Calculated properties

crystal, space group, system, theory, remark, cell volume per atom [Å³/atom], experiment
ZrAuIn, F-43m, -0.75% biaxial strain in the (111) plane, DFT-PBEsol, -, 21.8, -
NiRu5Ti, "P4/mmm, tetragonal", -, DFT-r2SCAN, -, 14.2, -
CNNb2Ta2, "Imm2, orthorhombic", -, DFT-r2SCAN, -, 13.8, -
BaHg, "Pm-3m, cubic", -, DFT-PBEsol, -, 34.0, -
FeNi10Pt, "C2/m, monoclinic", -, DFT-HSE06, -, 11.8, -
Ga2Mg6Sr, "P4/mmm, tetragonal", -, PET-OMat-S (machine-learned potential), -, 23.8, -
Mn2PtW, "P4/mmm, tetragonal", -, DFT (LDA), -, 12.6, -
ZnGa2O4, Imma, -, DFT-HSE06, -, 10.3, -
Au2BaMg, "R-3m, rhombohedral", -, DFT-r2SCAN, -, 27.0, -
Zr2AuCu, P4/mmm, -, AM05, -, 18.1, -
antiperovskite Mn4N, -, -, DFT-HSE06, -, 13.6, volume 11.57 Å³/atom (diffraction)
KRbSe, "F-43m, cubic", -, DFT-PBEsol, -, 39.6, -
Pb3SnO6, R-3, at 3 GPa, DFT-HSE06, -, 13.9, -
RuIr3, Pmmm, -, vdW-DF2, -, 15.6, -
AgCu4Pt4Ti, "Pmmm, orthorhombic", -, DFT-PBEsol, -, 13.7, -
HfO8Si2Sn, "P2/m, monoclinic", -, BLYP, -, 10.6, -
Mg3Mn3Se4Te2, "P3m1, trigonal", ε_biax = +3% in the (0001) plane, DFT-PBEsol, not the ground state, 28.2, -
InNY3, "Pm-3m, cubic", -, PET-OMAD-S (machine-learned potential), -, 21.6, -
AuHfMoTi, "P4mm, tetragonal", -, DFT-HSE06, -, 17.5, -
MoN2, "P63/mmc, hexagonal", 20 GPa, DFT-r2SCAN, -, 9.0, -
AcBLi2SSe3, "Cm, monoclinic", -, DFT-r2SCAN, -, 21.2, -
Fe2Pd, "Cmmm, orthorhombic", -, DFT-r2SCAN, doubtful: it relaxed to a cell whose proportions differ from the given one's by over 8%, 13.3, -
AlIO6Ra, "P312, trigonal", -, DFT-r2SCAN, -, 14.9, -
B2NbV, "Amm2, orthorhombic", -, DFT-r2SCAN, -, 10.3, -